Simulation summary

Within DFT (LDA), Ca_K in MgKP (space group Cmme) (at a (110) biaxial strain of -4.5% (ordered structure's axes), site fraction 1/8) is found to have a substitution energy E_sub of 0.58 eV.

Within DFT (r2SCAN), SnTiBa2O6 (space group Fm-3m) is found to have a unit-cell parameter a of 8.132 Å.

Within hybrid DFT (HSE06), ordered RuGe0.5Si0.5 (space group P21) (remark: doubtful: the step to a band edge, which was taken from another method's bands, may not hold here) is found to have a computed direct band gap of 0.663 eV. Experimentally, RuGe0.5Si0.5 (alloy, P213) has a band gap of 0.2 eV (electrical transport).

a (10-10)-oriented dhcp Pd surface (9.5 Å thick) was studied in DFT (PBE) (remark: doubtful), where its D(E) averaged from about 0.2 eV below to about 0.2 eV above E_F equals 2.109 states/eV per atom.

Br substituting for Se (next to 6 Sb) in BiSb3Se3Te3 (space group Cm) (1 in 9) was studied in SevenNet-l3i5+D3(BJ) (machine-learned potential), where its substitution energy E_sub equals -0.39 eV.

Al4Ni3 (space group C2/m) was studied in EAM (force field), where its compression modulus equals 135 GPa.

The (110) surface of NiSi2 (space group Fm-3m) (5.7 Å film) was studied in DFT (PBE), where its workfunction equals 4.90 eV. In the lab, NiSi2 (Fm-3m) shows a work function of 5.03 eV.

Within SevenNet-l3i5 (machine-learned potential), Ga4AlP5 (space group Imm2) is found to have a V/N of 20.8 A^3/atom.

Within DFT (PBEsol), a (110)-oriented CsCl-type CsI surface (12.7 Å thick) is found to have an average nearest-neighbor distance ⟨d_NN⟩ of 3.864 Å, a height difference between the highest and lowest nuclei in the film of 9.561 Å and a minimum nearest-neighbour distance of 3.845 Å.

Within DFT (PBEsol), neutral V_In in ordered In0.5GaAl0.5O3 (space group R3) (supercell size: 40 atoms, reference: pure elements) is found to have a defect formation enthalpy ΔH_f of 7.96 eV.

a (110)-oriented rock salt BaO surface (space group Fm-3m) (5.9 Å thick) was studied in DFT (PBEsol), where its E_vac − E_VBM equals 2.53 eV. As measured, BaO (Fm-3m) has an ionisation energy of 5 eV (photoemission threshold).

Within r2SCAN+D3(BJ), Sb_Se in SnZrS3Se (space group P3m1) (1 out of 4) is found to have a substitution energy E_sub of 1.90 eV.